Task: estimate the PET-MAD-S 1.6 (machine-learned potential) result for ordered AlSe0.5S0.5 [Pmn2_1].
Answer: energy of formation -0.87 eV/atom

Q: What does DFT (PBEsol) give for hcp iridium (-1.5% biaxial strain parallel to (11-20))?
A: The density of states within about 0.2 eV of the Fermi level is 1.194 states/eV per atom.

When In0.5Ga1.5O3 (alloy, monoclinic beta-Ga2O3 type (dominant), C2/m) is measured, the band gap is 4.55 eV (film).
Task: estimate the DFT (PBE) result for ordered In0.5Ga1.5O3 [R3] (using the InAl3O6 cell parameters).
Answer: calculated smallest direct gap 2.909 eV

When unstrained Ni3Fe (Pm-3m) is measured, the saturation moment per atom is 1.183 μB (magnetic induction).
Q: What does r2SCAN meta-GGA give for awaruite (Ni3Fe) (uniaxial [111] strain of +1.5%)?
A: The net moment is 1.30 μB/atom.

Q: What does DFT (PBE) give for Al5HfCaSb5 [Cm]?
A: The density of states within about 0.4 eV of the Fermi level is 0.421 states/eV per atom.

Q: What does SCAN give for Ni2Co2SiGe [Pm] (uniaxial [001] strain of -0.75%)?
A: The density of states within about 0.4 eV of the Fermi level is 0.699 states/eV per atom.

Task: estimate the r2SCAN+D3(BJ) result for CaPb2I6 [P3m1] (-0.75% biaxial strain parallel to (0001)).
Answer: hole mass (harmonic mean over directions) 0.963 m_e

Q: What does DFT (PBE) give for ordered AlSb0.25As0.75 [P-43m] (+2.25% biaxial strain parallel to (001))?
A: The energy relative to the unstrained cell is 7.302 meV/atom and the mean in-plane stress, positive in tension is 2.049 GPa.

Q: What does DFT-LDA give for a 2D sheet of ordered WS1.5Se0.5 (uniaxial strain of +3% parallel to the shortest primitive vector) (remark: doubtful)?
A: The hole mass (harmonic mean over directions) is 0.413 m_e.

Q: What does PET-MAD-S 1.6+D3(BJ) (machine-learned potential) give for Janus SnSSe [P3m1]?
A: The lowest optical phonon at the zone centre (negative if imaginary) is 141.4 cm⁻¹.

Task: estimate the DFT (PBE) result for Tl2LiFeF6 [P-3m1].
Answer: lowest optical phonon at the zone centre (negative if imaginary) -28.33 cm⁻¹

Experimentally, BP (F-43m) has a formation enthalpy of -115 kJ/mol (give or take 0.024, from β-rhombohedral boron and white phosphorus, at 298 K, by fluorine combustion calorimetry).
Task: estimate the DFT (PBE) result for BP [P-6m2] (remark: doubtful: it includes the strain energy of another functional's geometry).
Answer: energy of formation 0.88 eV/atom